Calculated properties

Task: estimate the DFT-PBE result for lanthanum ruthenium phosphide (LaRu₂P₂) in I4/mmm (-2.4% (110) biaxial strain).
Answer: volume per atom 17.2 A^3/atom

Q: What does PET-OMat-S (machine-learned potential) give for SiWO₅ in I4mm (at 5 gigapascals)?
A: The volume per atom is 14.8 A^3/atom.

Q: What does DFT-r2SCAN give for C54 TiGe₂ in Fddd (-1.5% (001) biaxial strain)?
A: The volume per atom is 15.5 A^3/atom.
Experiment gives unstrained TiGe2 (Fddd) a volume of 15.97 Å³/atom (diffraction).

Q: What does DFT-PBEsol give for PdCoOSe in R3m (-1.5% uniaxial strain along [0001])?
A: The volume per atom is 13.7 A^3/atom.

Task: estimate the MACE-MPA-0 (machine-learned potential) result for Hf₂SiN₄ in Cc.
Answer: volume per atom 11.7 A^3/atom

Task: estimate the DFT-PBEsol result for cubic spinel Ge₃N₄.
Answer: volume per atom 10.0 A^3/atom

Task: estimate the MACE-MPA-0+D3(BJ) (machine-learned potential) result for ordered Sc₀.₈In₀.₂N in Immm (+1.5% (001) biaxial strain).
Answer: volume per atom 11.7 A^3/atom

Q: What does DFT-PBEsol give for intermetallic Sr₂Mn₂ZnBi₃ in I4mm?
A: The volume per atom is 27.4 A^3/atom.